- ordered MgS0.5Te0.25Se0.25 (P-4m2, no. 115): PBEsol theoretical minimum direct band gap 1.726 eV
- B2NP (Pmm2, no. 25): GW (G0W0 from PBEsol) theoretical minimum direct band gap 2.348 eV
- ordered Sc0.8In0.2N (C2/m, no. 12), (001) in-plane biaxial strain of +2%, no out-of-plane cell relaxation: PBEsol theoretical minimum direct band gap 1.279 eV
- ordered Rb0.5Na0.5MgF3 (P4/mmm, no. 123): PBEsol theoretical minimum direct band gap 6.887 eV
- CuAu-ordered Ga0.5Al0.5N, sheared by +4.5% between the [110] and [001] axes: HSE06@PBE theoretical minimum direct band gap 4.036 eV
- cubic SrTiO3 (Pm-3m), +2.4% uniaxial strain along [111], other dimensions held: PBE0 theoretical minimum direct band gap 4.278 eV [measured: unstrained SrTiO3 (perovskite, Pm-3m): smallest direct gap 3.75 eV (ellipsometry)]
- K2Na2OI2 (I4/mmm, no. 139), (001) plane strained biaxially by +1.2%: vdW-DF-C09 theoretical minimum direct band gap 1.459 eV
- rock salt LiCl: PBE0 theoretical minimum direct band gap 8.549 eV [measured: band gap 9.4 eV]
- CuScBr4 (C2/m, no. 12): PBE+D3(BJ) theoretical minimum direct band gap 0.352 eV
- ordered ScIn0.5Ga0.5O3 (R3, no. 146), -1% uniaxial deformation along [0001]: r2SCAN theoretical minimum direct band gap 4.076 eV
- ordered Hf0.5Zr0.5O2 (Cmmm, no. 65): GW (G0W0 from PBE) theoretical minimum direct band gap 5.376 eV
- LaBiSc2O6 (P-3m1, no. 164), cell parameters taken from LaYSc2O6: PBEsol0 theoretical minimum direct band gap 4.128 eV
- SiC (P3m1), -1.5% biaxial strain in the (0001) plane: GFN1-xTB (tight binding) theoretical minimum direct band gap 2.913 eV [measured: unstrained SiC (cubic, F-43m): smallest direct gap 6.0 eV (300 K)]
- NaBiS2 (R-3m, no. 166): r²SCAN+D3(BJ) theoretical minimum direct band gap 1.898 eV [measured: NaBiS2 (alloy, Fm-3m): band gap 1.4 eV (nanostructure, optical absorption)]
- Tl2Y2S3O (Pm), +2% biaxial strain in the (001) plane: HSE06@PBE theoretical minimum direct band gap 2.546 eV
- MgZn2O3 (P3m1, no. 156), P3m1 atomic arrangement with 17% mixed pairs: mBJ theoretical minimum direct band gap 2.969 eV [measured: MgZn2O3 (alloy, P63mc): band gap 3.99 eV (film, optical transmission)]
- GeSi2O6 (C222, no. 21), (100) plane strained biaxially by +2.4%: PBE0@PBE theoretical minimum direct band gap 7.096 eV
- ordered Hf0.25Ti0.25Zr0.5O2 (P-42m, no. 111), +3% uniaxial deformation along [001]: r2SCAN theoretical minimum direct band gap 3.818 eV
- Mg2SiO4 (Fd-3m), -3% biaxial strain in the (001) plane, other dimensions held: mBJ theoretical minimum direct band gap 7.533 eV [measured: unstrained Mg2SiO4 (forsterite, Pnma): band gap 8.7 eV (300 K, normal-incidence specular reflectance)]
- zinc-blende CdTe (F-43m): PBE theoretical minimum direct band gap 0.615 eV [measured: band gap 1.45 eV (cubic)]
- Cu2O (Pn-3m, no. 224), +4.5% uniaxial deformation along [110]: GW (G0W0 from PBE) theoretical minimum direct band gap 0.964 eV [measured: unstrained Cu2O (Pn-3m): band gap 2.1 eV (298 K)]
- α-quartz SiO2 (P3_221, no. 154), -2.4% uniaxial deformation along [0001]: PBE+D3 theoretical minimum direct band gap 6.092 eV [measured: unstrained SiO2 (P42/mnm): optical gap 8.75 eV (single crystal, 290 K, optical absorption threshold)]
- rock-salt RbCl (Fm-3m), at 0.5 GPa: PBE0 theoretical minimum direct band gap 7.090 eV [measured: RbCl (Fm-3m) at ambient pressure: band gap 8.3 eV]
- ordered W0.5Mo0.5S2 (P-6m2, no. 187), +1.5% axial strain along [0001] at fixed cross-section: r²SCAN+D3(BJ) theoretical minimum direct band gap 1.585 eV [measured: unstrained W0.5Mo0.5S2 (alloy, P63/mmc): smallest direct gap 1.86 eV (300 K, A exciton transition energy, exciton binding not added)]